{"compound": "NbO4Pb2", "space_group": "I4/mmm", "method": "r2SCAN", "enthalpy of formation [eV per atom]": -1.83}
{"compound": "AlCo3Ge2", "space_group": "P6/mmm", "method": "r²SCAN+rVV10", "remark": "doubtful: it includes the strain energy of another functional's geometry", "enthalpy of formation [eV per atom]": -0.17}
{"compound": "CuNiRu2", "space_group": "R-3m", "method": "HSE06", "enthalpy of formation [eV per atom]": 0.32}
{"compound": "ordered Mg0.2Hg0.4Cd0.4S", "space_group": "Imm2", "method": "r2SCAN", "enthalpy of formation [eV per atom]": -0.75}
{"compound": "Ta4WMoPt2", "space_group": "Amm2", "method": "r2SCAN", "enthalpy of formation [eV per atom]": -0.34}
{"compound": "HfPd", "space_group": "Cmcm", "lab value": "formation enthalpy -134.8 kJ/mol (high-temperature mixing calorimetry at 1400 K)", "method": "r²SCAN+rVV10", "enthalpy of formation [eV per atom]": -0.69}
{"compound": "WSe3", "space_group": "Im-3", "method": "AM05", "remark": "doubtful: it includes the strain energy of another functional's geometry", "enthalpy of formation [eV per atom]": -0.16}
{"compound": "CsKLiP", "space_group": "R3m", "method": "r2SCAN", "enthalpy of formation [eV per atom]": -0.41}
{"compound": "CuHfRh2", "space_group": "P4/mmm", "method": "HSE06", "enthalpy of formation [eV per atom]": -0.80}
{"compound": "ordered Cd0.5Zn0.5Se0.5Te0.5", "space_group": "R3m", "method": "r2SCAN", "remark": "doubtful: it includes the strain energy of another functional's geometry", "enthalpy of formation [eV per atom]": -0.67}
{"compound": "LaSi5", "space_group": "Immm", "method": "PET-OMAD-S (machine-learned potential)", "enthalpy of formation [eV per atom]": -0.24}
{"compound": "Br2Cl3ILi6", "space_group": "P1", "method": "PBEsol", "enthalpy of formation [eV per atom]": -1.70}
{"compound": "Ag4ScY", "space_group": "C2/m", "method": "optB86b-vdW", "remark": "doubtful: it includes the strain energy of another functional's geometry", "enthalpy of formation [eV per atom]": -0.33}
{"compound": "SbSc2Se", "space_group": "P4/mmm", "method": "HSE06", "remark": "doubtful: it includes the strain energy of another functional's geometry", "enthalpy of formation [eV per atom]": -1.43}
{"compound": "MnNiPdSe6", "space_group": "P312", "method": "LDA", "remark": "not the ground state; doubtful: it includes the strain energy of another functional's geometry", "enthalpy of formation [eV per atom]": -0.30}
{"compound": "Mg3ScGaO6", "space_group": "R3m", "method": "HSE06", "remark": "doubtful: it includes the strain energy of another functional's geometry", "enthalpy of formation [eV per atom]": -2.83}